Simulation summary

PBEsol gives BaTiNb2O8 (C2/m) an average volume per atom of 16.5 Å3/atom.
PBEsol predicts that trigonal Mn2Ga2Ge (P-3m1, No. 164) has a heat of formation of -0.13 eV/atom.
r2SCAN gives cubic TaMnIrAl (F-43m, No. 216) a length of lattice vector a of 6.078 angstrom, a density ρ of 13.46 g/cc, an average distance from each atom to its closest neighbor of 2.632 angstrom and an average bond length from Al to its 8 closest atoms of 2.632 angstrom.
rigid-ion Morse (force field) gives scheelite ZrGeO4 (under 10 GPa) an average volume per atom of 10.2 Å3/atom. In experiments on ZrGeO4 (I41/a) at ambient pressure, the volume is 10.41 Å³/atom (diffraction).
PET-OMat-S (machine-learned potential) predicts that orthorhombic NiRu3Co4 (C222, No. 21) has a Hill shear modulus of 116.3 GPa, an E_VRH of 285.8 GPa, a Poisson's ratio from the Hill-averaged bulk and shear moduli of 0.229, a longitudinal acoustic velocity (polycrystalline average) of 5.631 km/s, an isotropic aggregate VS of 3.339 km/s and a ΘD (elastic) of 482.3 K.
PBEsol gives cubic Tl3VSe4 (I-43m, No. 217) (ε_biax = +4.5% in the (111) plane) a strain energy per atom of 9.497 meV atom⁻¹ and a mean in-plane normal stress in the tension-positive convention of 1.285 GPa.
PBEsol predicts that K2NaInF6 (I4/m) has a calculated band gap of 5.47 eV.
HSE06 predicts that tetragonal Ti4Ni4In2SbAs (I-4, No. 82) has an average volume per atom of 16.4 Å3/atom.
HSE06 predicts that orthorhombic Ba3CaBe2N4 (Amm2, No. 38) has a maximum phonon frequency at Γ (simulation cell) of 1244 cm-1.
WC gives monoclinic TaW2MoP4 (C2, No. 5) (remark: doubtful: it includes the strain energy of another functional's geometry) a heat of formation of -0.68 eV/atom.
PBEsol predicts that paramontroseite VO2 (ε_biax = +2.4% in the (010) plane) has an average volume per atom of 10.9 Å3/atom. Measurements on unstrained VO2 (Pnma) find a volume of 11.21 Å³/atom (diffraction).
r2SCAN gives tetragonal TiAuSi2 (P4/mmm, No. 123) (cell parameters taken from TiAuAl2) a D(E) averaged from about 0.2 eV below to about 0.2 eV above EF of 0.522 states/eV per atom, a mean Fermi velocity ⟨vF⟩ of 4.791 10⁵ m/s, a direction-averaged Drude plasma frequency of 5.421 eV, an unscreened plasma energy in the basal plane of 5.149 eV, a c-axis Drude plasma frequency of 5.928 eV and a direction-averaged ρλ of 10.91 10⁻¹⁶ Ω m².
PBEsol gives orthorhombic Mg3V2O8 (Cmce, No. 64) (ε_biax = -1% in the (001) plane) (remark: without LO-TO splitting) a highest phonon wavenumber at q = 0 (without LO–TO splitting) of 919 cm-1.
PBEsol predicts that monoclinic SrCa3SiGeO8 (C2, No. 5) has an electron band mass of 0.43 m_0.
PBEsol predicts that tetragonal MgHgSiGeAs4 (I-4, No. 82) has an elastic stiffness c44 of 37.58 GPa, a maximum phonon frequency at Γ (simulation cell) of 374.0 cm-1, a mixing enthalpy with respect to I-4 MgHgSi2As4 and I-4 MgHgGe2As4 of -0.110 meV atom⁻¹, a Poisson's ratio from the Hill-averaged bulk and shear moduli of 0.304, a longitudinal acoustic velocity (polycrystalline average) of 4.288 km/s and an isotropic aggregate VS of 2.274 km/s.
LDA gives rhombohedral Ti3Mo3PtAl (R3, No. 146) a D(E) averaged from about 0.2 eV below to about 0.2 eV above EF of 0.962 states/eV per atom.